Fe2BiGdO6 [No. 26], share: 17 by PBE0 with 17% exact exchange -> E_g (PBE0, α = 17%) 3.19 eV [experiment: Fe2BiGdO6 (alloy, Pnma): band gap 1.8 eV (UV-vis absorption)]
HgMg2Se3 [No. 156], share: 17 by PBE0 with 17% exact exchange -> E_g (PBE0, α = 17%) 1.57 eV